{"compound": "cubic Cr3Si", "space_group": "Pm-3n, #223", "method": "r2SCAN0", "bulk modulus [GPa]": 108}
{"compound": "Ca12Al14O33", "space_group": "I-4", "system": "on the r2SCAN structure", "method": "LC-ωPBE", "calculated least direct gap [eV]": 8.43, "measured": "Ca12Al14O33 (I-43d): band gap 6.5 eV (undoped insulator, to cage conduction band)"}
{"compound": "AlB2-type VB2", "method": "rVV10", "net moment [μB/atom]": 0.00}
{"compound": "2H-SnS2", "method": "optB86b-vdW", "bulk modulus [GPa]": 34, "measured": "bulk modulus 27.9 GPa"}
{"compound": "cubic KI", "space_group": "Fm-3m, #225", "method": "vdW-DF3-opt2", "TO phonon at Γ [cm⁻¹]": 109, "measured": "zone-centre TO phonon 98 cm⁻¹ (infrared absorption)"}
{"compound": "spinel Sn3N4", "space_group": "Fd-3m", "system": "on the r2SCAN structure", "method": "PBE0", "calculated least direct gap [eV]": 2.29, "measured": "band gap 1.6 eV (powder, soft X-ray absorption and emission spectroscopy)"}
{"compound": "pyrope (Mg3Al2Si3O12)", "method": "r²SCAN", "remark": "without LO-TO splitting", "top optical phonon [cm-1]": 1068}
{"compound": "ferroelectric LiNbO3", "space_group": "R3c, #161", "method": "HSE", "isotropic shear modulus [GPa]": 65.4, "isotropic Young's modulus [GPa]": 165, "isotropic Poisson's ratio": 0.261, "elastic constant C11 [GPa]": 205, "elastic constant C12 [GPa]": 61.0, "elastic constant C13 [GPa]": 66.0, "measured": "shear modulus 68 GPa, Young's modulus 170 GPa, Poisson's ratio 0.25, C11 198 GPa (single crystal, constant electric field, ultrasonic velocity), C12 53 GPa (trigonal, single crystal, 298 K), C13 75 GPa (single crystal)"}
{"compound": "tetragonal Tl4CdI6", "space_group": "P4/mnc, #128", "method": "B3LYP", "remark": "it relaxed far from the starting structure", "energy of formation [eV/atom]": -0.79}
{"compound": "Th3P4-type La3S4", "method": "PBEsol, at 300 K with vibrations, on the crystal relaxed again in that", "volume [Å³/atom]": 23.1, "measured": "volume 23.76 Å³/atom (diffraction)"}
{"compound": "tetragonal HgCl", "space_group": "I4/mmm, #139", "system": "using the r2SCAN-rVV10 relaxed structure", "method": "HISS", "calculated least direct gap [eV]": 4.35}
{"compound": "KV4O10", "space_group": "Cmcm", "method": "r2SCAN+rVV10", "spin moment of V [μB]": 0.24}
{"compound": "cubic C", "space_group": "Fd-3m, #227", "method": "BLYP", "remark": "without LO-TO splitting", "top optical phonon [cm-1]": 1261, "measured": "highest zone-centre phonon 1332 cm⁻¹ (diamond, single crystal, T2g, Raman)"}
{"compound": "YNi2B2C", "space_group": "I4/mmm", "method": "BEEF-vdW", "elastic constant C33 [GPa]": 256, "elastic constant C44 [GPa]": 59.3, "elastic constant C66 [GPa]": 124, "measured": "C33 261 GPa (single crystal, 300 K, resonant ultrasound spectroscopy), C44 64.4 GPa (300 K, ultrasound), C66 142 GPa (300 K, ultrasound)"}
{"compound": "vacancy-ordered double perovskite Cs2TeI6", "system": "using the r2SCAN-rVV10 relaxed structure", "method": "mTASK", "calculated band gap [eV]": 1.99, "measured": "optical gap 1.59 eV (approximate, UV-visible diffuse reflectance)"}
{"compound": "hexagonal Ce3Al", "space_group": "P63/mmc, #194", "method": "vdW-DF3-opt2", "energy of formation [eV/atom]": -0.13, "measured": "formation enthalpy -22 kcal/mol (298 K)"}
{"compound": "PbCu2O2", "space_group": "C2/c", "method": "GGA-PBE", "volume [Å³/atom]": 15.8, "measured": "volume 15.08 Å³/atom (diffraction)"}
{"compound": "Zn4Si2O7(OH)2·H2O", "space_group": "Imm2", "method": "GGA-PBEsol", "lattice constant a [Å]": 8.419, "lattice constant b [Å]": 10.747, "lattice constant c [Å]": 5.061, "measured": "a = 8.366, b = 10.714, c = 5.113 Å (70 K, diffraction, on the paper's own axes)"}
{"compound": "cubic RbCaF3", "space_group": "Pm-3m, #221", "method": "LAK", "volume [Å³/atom]": 17.5, "measured": "volume 17.56 Å³/atom (diffraction)"}
{"compound": "trigonal MnBr2", "space_group": "P-3m1, #164", "method": "r²SCAN", "cohesive energy [eV per atom]": 3.20, "measured": "cohesive energy 209.4 kcal/mol (CdI2 type)"}
{"compound": "wurtzite CdSe", "method": "vdW-DF-cx", "volume [Å³/atom]": 28.4, "measured": "volume 28.05 Å³/atom (diffraction)"}
{"compound": "CsCdInTe3", "space_group": "C2/c", "system": "on the r2SCAN+rVV10 structure", "method": "LAK", "calculated band gap [eV]": 1.93, "measured": "band gap 1.78 eV (monoclinic)"}
{"compound": "orthorhombic PbVO3Cl", "space_group": "Pnma, #62", "method": "r2SCAN+D4", "energy of formation [eV/atom]": -2.13}
{"compound": "orthorhombic BaFe2Se3", "space_group": "Pnma, #62", "method": "BLYP", "energy of formation [eV/atom]": -0.92}
{"compound": "monoclinic Na2CdGe2S6", "space_group": "Cc, #9", "method": "r²SCAN", "lattice constant a [Å]": 7.338, "lattice constant b [Å]": 12.692, "lattice constant c [Å]": 11.657, "cell angle β [degrees]": 98.74}
{"compound": "orthorhombic Na2Ga2GeS6", "space_group": "Fdd2, #43", "method": "AM05", "lattice constant a [Å]": 12.540, "lattice constant b [Å]": 22.700, "lattice constant c [Å]": 7.446, "measured": "a = 12.405, b = 22.73, c = 7.274 Å (single crystal, 293 K, single-crystal X-ray diffraction, on the paper's own axes)"}
{"compound": "scheelite-type BaMoO4", "method": "B3LYP", "electronic permittivity": 3.16}
{"compound": "C15 CaAl2", "space_group": "Fd-3m", "method": "rev-vdW-DF2", "isotropic shear modulus [GPa]": 41.9, "isotropic Young's modulus [GPa]": 102, "isotropic Poisson's ratio": 0.211, "elastic constant C11 [GPa]": 116, "elastic constant C12 [GPa]": 29.8, "elastic constant C13 [GPa]": 29.8, "measured": "Young's modulus 85.5 GPa (nanoindentation), C11 97 GPa"}
{"compound": "triclinic Ba6Al4(B6O13)(B6O14)(BO3)2", "space_group": "P-1, #2", "method": "vdW-DF2", "energy of formation [eV/atom]": -3.02}
{"compound": "VCo3", "space_group": "P63/mmc", "method": "PBE+D3", "lattice constant a [Å]": 4.924, "lattice constant c [Å]": 12.004, "measured": "a = 5.032, c = 12.27 Å (diffraction)"}
{"compound": "marcasite-type OsP2", "system": "at the r2SCAN geometry", "method": "DD-r2SCANH with spin-orbit coupling", "calculated band gap [eV]": 1.16, "measured": "band gap 1.2 eV (powder, 300 K, optical reflectance)"}
{"compound": "orthorhombic AgCd2GaS4", "space_group": "Pmn21, #31", "method": "LAK", "energy of formation [eV/atom]": -0.84}